Simulation summary

At the DD-PBE0 level, IF5 [Cmc21] shows a calculated min. direct gap of 9.440 eV. At the r²SCAN+D4 level, BSe [R-3m] shows a calculated min. direct gap of 3.300 eV. At the BLYP level, Mg3Se2Te [P3m1, no. 156] shows a calculated min. direct gap of 1.747 eV. At the SCAN+rVV10 level, CBr3F3Si [C2/m] (on the lattice of CCl3F3Si) shows a calculated min. direct gap of 5.018 eV. According to TM, A-type Y2O3 [P-3m1] (-2.4% uniaxial strain along [1-100]) has a calculated min. direct gap of 4.456 eV. Experiment gives unstrained Y2O3 (cubic, Ia-3) a band gap of 5.6 eV. At the RS-DDH level, Nb12WO33 [C2] (+0.5% biaxial strain in the (100) plane) shows a calculated min. direct gap of 3.863 eV. At the HSE06 level, In2Ga3As2P3 [Imm2] shows a calculated min. direct gap of 1.455 eV. At the r2SCAN level, In6TaVO8 [Pmm2] (+1.6% biaxial strain in the (001) plane, other dimensions held) shows a calculated min. direct gap of 1.678 eV. According to N12-SX, CuPS3 [P42/mnm, no. 136] has a calculated min. direct gap of 2.532 eV. In experiments on CuPS3 (P42/mnm), the band gap is 2.2 eV (298 K, UV-vis diffuse reflectance). At the HSE12 level, ordered Hg0.75Mg0.25S [Amm2, no. 38] (shear strain of +1.2% between the [001] and [010] directions) shows a calculated min. direct gap of 1.459 eV. According to PBEsol, Mg4Sn3GeSb8 [P1] has a calculated min. direct gap of 0.342 eV. According to evGW0@r²SCAN, InGaAlSb3 [Cm, no. 8] (+3% [001] uniaxial strain, lateral dimensions fixed) has a calculated min. direct gap of 0.906 eV. At the HSE06 level, In3Al2Sb2As3 [Imm2] shows a calculated min. direct gap of 0.626 eV. According to rVV10, C6F4I2 [P21/c, no. 14] (under an applied pressure of 1 GPa) has a calculated min. direct gap of 2.605 eV. At the HSE06+D3(BJ) level, Te2AsPCl2 [Cm, no. 8] shows a calculated min. direct gap of 1.268 eV, a harmonic average of the effective mass of holes over crystal directions of 0.673 m₀, a G_Hill of 20.27 GPa, an E_VRH of 48.16 GPa and a VRH Poisson's ratio of 0.188. At the HSE06+D3(BJ) level, Bi3S3O2 [I4/mmm, no. 139] shows a calculated min. direct gap of 0.849 eV. At the HSE06 level, Li2CdSiS2Se2 [Cc, no. 9] ((001) plane strained biaxially by -1.5%) shows a calculated min. direct gap of 3.125 eV. According to GW (G0W0@PBEsol), C2Cl4N3P [Cmcm, no. 63] has a calculated min. direct gap of 6.152 eV. According to evGW0@r²SCAN, ZnIn2GeO6 [R3] (-0.8% uniaxial strain along [0001]) has a calculated min. direct gap of 3.684 eV. At the optB86b-vdW level, chalcopyrite zinc silicon phosphide [I-42d, no. 122] shows a calculated min. direct gap of 1.330 eV. As measured, it has a smallest direct gap of 2.96 eV (300 K, electroreflectance). According to HSE06, LaAgSbF [P4/nmm] (-2% uniaxial strain along [001]) has a calculated min. direct gap of 0.280 eV. According to TASK, ferroelectric lithium tantalate has a calculated min. direct gap of 4.916 eV. In experiments on it, the smallest direct gap is 4.9 eV (298 K). According to HSE06@PBE, Hf2GeSiO8 [P-4m2, no. 115] ((001) plane strained biaxially by +1.5%) has a calculated min. direct gap of 4.827 eV. At the r2SCAN level, La4NiO8 [Cmmm, no. 65] shows a calculated min. direct gap of 1.056 eV. At the ωB97X level, Mg4Zn4Se7Te [P3m1, no. 156] shows a calculated min. direct gap of 5.977 eV. According to LDA+U, C5FeO5 [C2/c, no. 15] has a calculated min. direct gap of 3.643 eV. At the rSCAN level, AlInB8P6Sb4 [Pm, no. 6] (+2% strain applied along the [010] axis) shows a calculated min. direct gap of 0.438 eV. According to HSE06, ordered RbTe0.75Se0.25 [Pm, no. 6] has a calculated min. direct gap of 1.771 eV and a median energy of optical transitions of 5.730 eV. According to HSE03, Ba5Bi2OSe [P4/mmm, no. 123] has a calculated min. direct gap of 0.910 eV. According to MS2, RbGeCl3 [R-3] has a calculated min. direct gap of 4.555 eV. As measured, RbGeCl3 (P21/m) has an optical gap of 3.9 eV (powder, UV-visible absorption edge). At the r2SCAN level, Pb2ZnO2Cl2 [C2/m, no. 12] (lattice fixed to that of Sn2ZnO2Cl2) shows a calculated min. direct gap of 3.151 eV. At the PBEsol level, Be2NiPdO6 [R3] (remark: doubtful: it relaxed to a cell whose proportions differ from the given one's by over 8%) shows a calculated min. direct gap of 1.120 eV.